When GaAl2N3 (gallium aluminum nitride) [I-4m2] (-3% biaxial strain in the (001) plane) is calculated with LDA, the conduction-band effective mass is 0.38 m_0. When Mg2Cd3S5 (magnesium cadmium sulfide) [I-4m2] is calculated with OFR2, the atomic volume is 23.8 Å³/atom. We ran PBEsol0 on SrFe2O6 (strontium iron oxide) [P-31m] (on the lattice of SrRu2O6) and found that its magnetization M is 0.67 Bohr magnetons per atom. When Sc2AsTe [P6_3/mmc] (-3% biaxial strain in the (0001) plane) is calculated with r2SCAN+D3(BJ)-ATM, the mean density of states in a window of roughly ±0.2 eV centred on E_F is 0.498 states/eV per atom, the energy difference ΔE with respect to the unstrained lattice is 18.99 meV/atom and the mean in-plane normal stress in the tension-positive convention is -4.700 GPa. We ran SG4 on InO (indium oxide) [I4/mmm] and found that its atomic volume is 18.2 Å³/atom. We ran HSE06 on CdSbP [C2] (+1% uniaxial strain along [100]) and found that its longest Cd bond length in the first coordination shell is 2.951 Å and its mean transverse strain ε_trans is -0.318 %. When Fr4Na4Te3Se [I4mm] is calculated with PBEsol, the atomic volume is 38.5 Å³/atom. When the Ca-Zn-Al-Sn compound Ca3ZnAl3Sn2 [P-62m] is calculated with LDA (remark: doubtful: it includes the strain energy of another functional's geometry), the enthalpy of formation is -0.47 eV atom⁻¹. We ran LDA+SOC on ZnTe (zinc telluride) (+0.5% uniaxial strain along [111]) and found that its calculated energy band gap is 0.97 eV. As measured, unstrained ZnTe (F-43m) has a band gap of 2.39 eV (2 K). When In2GaAl2P5 [R3m] is calculated with r2SCAN+D3(BJ)-ATM, the atomic volume is 22.3 Å³/atom. When CsRbLi2HfSe4 [P2] is calculated with PET-MAD-S 1.6 (machine-learned potential), the atomic volume is 30.8 Å³/atom. When Ti2MoNi [P4/mmm] is calculated with rev-vdW-DF2, the mean density of states in a window of roughly ±0.2 eV centred on E_F is 0.938 states/eV per atom.